formula, symmetry, system, method, remark, result, experiment
Hf4MoN5, R-3m, -, DFT (PBE), -, density of states within about 0.2 eV of the Fermi energy 0.412 states/eV per atom, -
ordered Sn0.4Ge0.6, Cm, +2.25% isotropic strain within the (001) plane, r2SCAN meta-GGA, -, "density of states within about 0.2 eV of the Fermi energy 0.038 states/eV per atom; strain-induced change in total energy 8.968 meV/atom; average in-plane normal stress (+ tensile, − compressive) 2.351 GPa", -
FeSe, P4/nmm, "-1.5% equibiaxial strain in (001), other strain components zero", DFT-LDA, doubtful, density of states within about 0.2 eV of the Fermi energy 0.782 states/eV per atom; mean carrier speed at the Fermi energy 2.497 10⁵ m/s, -
GaFeO3, Pm-3m, -, DFT (PBEsol), -, density of states within about 0.2 eV of the Fermi energy 0.362 states/eV per atom; spin polarization near the Fermi level -21.16 %; max. atomic spin moment ms 2.162 μB, "GaFeO3 (Pna21): ordered moment 3.9 μB (for Fe, Fe1 site)"
HfZrCN, P21/m, "+3.38% shear, axes [100] and [010]", DFT (PBE), -, density of states within about 0.2 eV of the Fermi energy 0.254 states/eV per atom, -
Pt2Pd3Ge2Sn3, P3m1, -, optB88-vdW, -, density of states within about 0.2 eV of the Fermi energy 0.460 states/eV per atom, -
InVO3, R3c, "-3.6% uniaxial strain along [0001], other dimensions held", LAK, -, density of states within about 0.2 eV of the Fermi energy 0.131 states/eV per atom; spin polarization near the Fermi level 99.14 %; max. atomic spin moment ms 1.822 μB, -
MnMoAs2Cl2, Cm, "+2.4% biaxial strain in the (001) plane, other dimensions held", rev-vdW-DF2, -, "density of states within about 0.2 eV of the Fermi energy 0.521 states/eV per atom; spin polarization near the Fermi level -6.63 %; max. atomic spin moment ms 2.698 μB; strain-induced change in total energy 8.992 meV/atom; average in-plane normal stress (+ tensile, − compressive) 3.001 GPa", -
Au2O2Se, I4/mmm, in the unit cell of Bi2O2Se, r2SCAN meta-GGA, doubtful, density of states within about 0.2 eV of the Fermi energy 0.541 states/eV per atom, -
Ti2Ir3Pt3B2, P4mm, -, PBE+rVV10L, -, density of states within about 0.2 eV of the Fermi energy 0.504 states/eV per atom, -
SrCuO2, Cmcm, -, DFT (PBE), -, density of states within about 0.2 eV of the Fermi energy 0.177 states/eV per atom, -
ordered Ge0.5Sn0.5Ta2C2, P3m1, "+3.38% shear, axes [11-20] and [1-100]", rev-vdW-DF2, -, density of states within about 0.2 eV of the Fermi energy 0.317 states/eV per atom, -
MnFe4Co3, Pm, uniaxially strained by -1.5% along [001], DFT (PBE), -, density of states within about 0.2 eV of the Fermi energy 0.880 states/eV per atom; spin polarization near the Fermi level 4.13 %; max. atomic spin moment ms 2.567 μB, -
antifluorite Be2Si, -, "+1% equibiaxial strain in (001), other strain components zero", DFT-LDA, -, "density of states within about 0.2 eV of the Fermi energy 0.135 states/eV per atom; strain-induced change in total energy 1.649 meV/atom; average in-plane normal stress (+ tensile, − compressive) 2.158 GPa", -
Ta6PtPd, P4/mmm, -, r2SCAN meta-GGA, -, density of states within about 0.2 eV of the Fermi energy 0.913 states/eV per atom, -
GaAlNP, Pmm2, uniaxially strained by -0.75% along [100], DFT (PBEsol), doubtful, density of states within about 0.2 eV of the Fermi energy 0.057 states/eV per atom, -
MgCd2, C2/m, -1% biaxial strain in the (001) plane, DFT (PBEsol), -, "density of states within about 0.2 eV of the Fermi energy 0.274 states/eV per atom; strain-induced change in total energy 1.701 meV/atom; average in-plane normal stress (+ tensile, − compressive) -0.981 GPa", -
TaMnMoP3, R3, in the unit cell of TaWMoP3, AM05, -, density of states within about 0.2 eV of the Fermi energy 0.743 states/eV per atom; spin polarization near the Fermi level 19.47 %; max. atomic spin moment ms 1.945 μB, -
Ga2NP, P3m1, -3% isotropic strain within the (0001) plane, DFT-LDA, -, density of states within about 0.2 eV of the Fermi energy 0.098 states/eV per atom, -
Nb3VN4, Pm-3m, -, r2SCAN meta-GGA, "doubtful: the run may have ended in a false, metastable or unconverged electronic or spin state", density of states within about 0.2 eV of the Fermi energy 0.584 states/eV per atom; max. atomic spin moment ms 0.000 μB, -
Ta3VB4, Pm, -, DFT (PBE), -, density of states within about 0.2 eV of the Fermi energy 0.237 states/eV per atom, -
Cu, Fm-3m, +0.8% biaxial strain in the (001) plane, DFT-LDA, -, "density of states within about 0.2 eV of the Fermi energy 0.286 states/eV per atom; mean carrier speed at the Fermi energy 11.30 10⁵ m/s; strain-induced change in total energy 0.739 meV/atom; average in-plane normal stress (+ tensile, − compressive) 1.108 GPa", -
Rh, -, -, DFT (PBE), -, density of states within about 0.2 eV of the Fermi energy 1.355 states/eV per atom; mean carrier speed at the Fermi energy 5.913 10⁵ m/s, -
LaIn2Sn, P4/mmm, "+1.5% biaxial strain in the (110) plane, other dimensions held", TPSS, "doubtful: the k-mesh, or the interpolation on it, may be too coarse", density of states within about 0.2 eV of the Fermi energy 0.634 states/eV per atom; mean carrier speed at the Fermi energy 4.837 10⁵ m/s, -